ordered CdS0.75Te0.25 (space group #8) (pressure: 4 GPa) was studied in DFT-PBE, where its mean atomic volume equals 26.4 Å³/atom. ordered MoS0.25Se1.75 (space group #156) was studied in PBE+D3(BJ), where its mean atomic volume equals 19.4 Å³/atom. α-LiAlO2 (-1.2% equibiaxial strain in (0001)) was studied in rigid-ion Morse (force field), where its mean atomic volume equals 7.8 Å³/atom. Experiment gives unstrained LiAlO2 (P41212) a volume of 10.43 Å³/atom (345 K, diffraction). Ga5PAs4 (space group R3m) (+1.5% biaxial strain in the (0001) plane) was studied in GFN1-xTB (tight binding), where its mean atomic volume equals 24.2 Å³/atom. Within DFT-PBEsol, Rb2TeCl3Br3 (space group #160) (+3% strain applied along the [11-20] axis) is found to have a mean atomic volume of 32.5 Å³/atom. CdZnSe2 (space group P3m1) was studied in DFT (r2SCAN), where its mean atomic volume equals 25.7 Å³/atom. SbNbC2 (space group #186) was studied in PBE+D3(BJ), where its mean atomic volume equals 17.6 Å³/atom. Li2TaAsO6 (space group #146) (+1.2% equibiaxial strain in (0001)) was studied in PET-OMat-S (machine-learned potential), where its mean atomic volume equals 10.0 Å³/atom. Within DFT (LDA), Ge4N4OS (space group #8) (-1% equibiaxial strain in (001)) is found to have a mean atomic volume of 14.0 Å³/atom. YSc2InN4 (space group #139) was studied in DFT-PBEsol, where its mean atomic volume equals 12.4 Å³/atom. tetragonal BaO2 (space group #139) was studied in DFT-PBE, where its mean atomic volume equals 16.9 Å³/atom. Experiment gives BaO2 (I4/mmm) a volume of 16.52 Å³/atom (diffraction). Within PET-MAD-S 1.6 (machine-learned potential), 1T-PdTe2 (pressure: 8 GPa) is found to have a mean atomic volume of 22.5 Å³/atom. In experiments on PdTe2 (P-3m1) at ambient pressure, the volume is 23.90 Å³/atom (113 K, diffraction). InAlPAs (space group #25) (-1.5% equibiaxial strain in (001)) was studied in PET-OMat-S (machine-learned potential), where its mean atomic volume equals 24.5 Å³/atom. HfPtS4 (space group #10) (+2% strain applied along the [100] axis) was studied in MACE-MPA-0+D3(BJ) (machine-learned potential), where its mean atomic volume equals 20.2 Å³/atom. SiS2 (space group #136) was studied in DFT-PBEsol, where its mean atomic volume equals 17.1 Å³/atom. Measurements on SiS2 (I-42d) find a volume of 21.34 Å³/atom (diffraction). Within SevenNet-0 (machine-learned potential), Ir2Se3 (space group #60) (+1.5% equibiaxial strain in (001)) is found to have a mean atomic volume of 18.7 Å³/atom. Ru2Cu5Al5 (space group #146) was studied in DFT-PBE, where its mean atomic volume equals 13.6 Å³/atom. ErCo6Sn4Ge2 (space group #191) was studied in DFT-PBE, where its mean atomic volume equals 15.4 Å³/atom. Within GFN1-xTB (tight binding), Bi2SeTe2 (space group Cm) is found to have a mean atomic volume of 26.5 Å³/atom. ordered Cd0.8Hg0.2S (space group #44) (+1% equibiaxial strain in (001)) was studied in DFT (LDA), where its mean atomic volume equals 24.6 Å³/atom. AlB5N6 (space group #155) was studied in PBE+D3(BJ), where its mean atomic volume equals 9.5 Å³/atom. MgSnZn2O4 (space group #12) (pressure: 12 GPa) was studied in PBE+D3(BJ), where its mean atomic volume equals 10.7 Å³/atom. Within rSCAN, TiO2 (space group #152) is found to have a mean atomic volume of 19.7 Å³/atom. Experiment gives TiO2 (P42/mnm) a volume of 10.39 Å³/atom (diffraction). VOF3 (space group P21/c) (+0.75% biaxial strain in the (010) plane) was studied in PBE+D3(BJ), where its mean atomic volume equals 14.1 Å³/atom. Experiment gives unstrained VOF3 (P21/c) a volume of 13.02 Å³/atom (183 K, diffraction). Within DFT (r2SCAN), RbKCa2F6 (space group #225) (+2% strain applied along the [001] axis) is found to have a mean atomic volume of 17.8 Å³/atom. WTiO4 (space group #31) (-2% equibiaxial strain in (001)) was studied in PET-OMAD-S (machine-learned potential), where its mean atomic volume equals 10.6 Å³/atom. Ti4Si3Ge (space group Fmmm) was studied in DFT (r2SCAN), where its mean atomic volume equals 14.8 Å³/atom. ordered Zr0.25Ti0.75Si (space group #6) (+1% equibiaxial strain in (001)) was studied in PET-MAD-S 1.6 (machine-learned potential), where its mean atomic volume equals 15.8 Å³/atom. CdSnP2 (space group #160) (-0.8% strain applied along the [1-100] axis) was studied in DFT-PBEsol, where its mean atomic volume equals 25.3 Å³/atom. Within DFT-PBEsol, CuSnF6 (space group #148) (-2% strain applied along the [0001] axis) is found to have a mean atomic volume of 13.5 Å³/atom. Experiment gives unstrained CuSnF6 (R-3) a volume of 13.12 Å³/atom (diffraction). Within DFT-PBEsol, FePb2TaO6 (space group Pmna) (remark: not the ground state) is found to have a mean atomic volume of 12.6 Å³/atom. Within rev-vdW-DF2, ZrSiC2 (space group P3m1) is found to have a mean atomic volume of 13.4 Å³/atom.